When defect chalcopyrite mercury gallium telluride is calculated with HSE, the computed least direct gap is 1.47 eV.

When Sr6SnO8 in Fm-3m is calculated with HSE, the computed least direct gap is 4.07 eV, the computed band gap with spin-orbit coupling is 3.98 eV, the density is 4.95 g/cm³ and the energy above competing phases is 16 meV/atom.

When CdPo (cadmium polonide) in F-43m, no. 216 is calculated with HSE, the computed least direct gap is 0.14 eV.

When LiCsBrCl in Cmcm, no. 63 is calculated with HSE, the computed least direct gap is 6.12 eV and the computed band gap with spin-orbit coupling is 6.00 eV.

We ran HSE on tetragonal barium peroxide and found that its computed least direct gap is 3.84 eV and its computed band gap with spin-orbit coupling is 3.83 eV.

When TiSe2O6 in P21/c, no. 14 is calculated with HSE, the computed least direct gap is 4.38 eV and the computed band gap with spin-orbit coupling is 4.30 eV.

When BiAlB2O6 in C2, no. 5 is calculated with HSEsol, the computed least direct gap is 5.99 eV, the computed band gap with spin-orbit coupling is 5.25 eV, the density is 4.28 g/cm³ and the energy above competing phases is 52 meV/atom.

When the cesium copper telluride CsCuTe3 in C2/c, no. 15 is calculated with HSE, the computed least direct gap is 1.20 eV, the density is 5.05 g/cm³ and the energy above competing phases is 43 meV/atom.

We ran HSE on the zinc indium sulfide Zn5In2S8 in I-4m2, no. 119 and found that its computed least direct gap is 2.63 eV and its computed band gap with spin-orbit coupling is 2.62 eV. Experiment gives Zn5In2S8 (P3m1) a band gap of 2.88 eV (powder, diffuse reflectance). Experiment gives Zn5In2S8 (hexagonal) a band gap of 2.84 eV.

When the neodymium bismuth aluminum oxide NdBiAl2O6 in R3, no. 146 is calculated with HSE (remark: 4f levels left out), the computed least direct gap is 4.43 eV.

When Mn3O2F4 in P42/mnm, no. 136 is calculated with HSE, the computed least direct gap is 3.06 eV.

We ran HSE on baddeleyite-type tantalum oxynitride and found that its computed least direct gap is 3.35 eV. Measurements on it find a smallest direct gap of 2.67 eV (powder, optical).

When RbLaCdTe3 in Cmcm is calculated with HSE, the computed least direct gap is 2.40 eV and the computed band gap with spin-orbit coupling is 2.12 eV.

When skutterudite Co2Ge3S3 in R-3 is calculated with HSE, the computed least direct gap is 1.40 eV.

We ran HSE on orthorhombic palladium disulfide in Pbca, no. 61 and found that its computed least direct gap is 1.74 eV.

When the barium indium aluminum telluride BaInAlTe4 in P4/nbm, no. 125 is calculated with HSE, the computed least direct gap is 1.83 eV.

We ran r2SCAN0 on the yttrium gallium oxide Y3GaO6 in Cmc21, no. 36 and found that its computed least direct gap is 6.78 eV, its density is 5.49 g/cm³ and its energy above competing phases is 3 meV/atom. In the lab, Y3GaO6 (Cmc21) shows a band gap of 5.49 eV (powder, UV-visible absorption).

We ran HSE on Hg2ZnS3 in Cmc21 and found that its computed least direct gap is 1.26 eV, its density is 6.57 g/cm³ and its energy above competing phases is 6 meV/atom.

When SnSi2O6 in C2/c is calculated with r²SCAN, the computed least direct gap is 4.18 eV.

We ran HSE on the gadolinium zirconium oxide Gd2ZrO5 in C2/c, no. 15 and found that its computed least direct gap is 4.72 eV.

When Ta3O7F in Cmmm, no. 65 is calculated with HSE, the computed least direct gap is 3.41 eV.

When the calcium lead telluride CaPbTe2 in I41/amd, no. 141 is calculated with HSE, the computed least direct gap is 1.93 eV.

We ran HSE on eulytite (bismuth orthosilicate) and found that its computed least direct gap is 5.40 eV. As measured, it has an optical gap of 4.35 eV (single crystal, transmission cut-off wavelength).

We ran HSE on Rb2BaC2O6 in R-3m, no. 166 and found that its computed least direct gap is 5.35 eV.